According to GLLB-SC, beta-gallium sesquiselenide has a calculated bandgap energy of 2.01 eV. Experimentally, it has a band gap of 2.04 eV (β, 77 K, indirect, electroabsorption).

At the HSE06@PBE level, Sr-åkermanite (distrontium magnesium disilicate) shows a calculated bandgap energy of 6.32 eV. In experiments on Sr2MgSi2O7 (P-421m), the optical gap is 7.0 eV (roughly, between 10 K and room temperature, from the excitation spectra of Eu²⁺).

According to r²SCAN, a (110) slab of orthorhombic IrWO5 (space group Amm2, no. 38) (d_slab = 5.5 Å) has a calculated bandgap energy of 0.00 eV.

At the LDA level, trigonal Si2GeC (space group P3m1, no. 156) shows a calculated bandgap energy of 0.00 eV.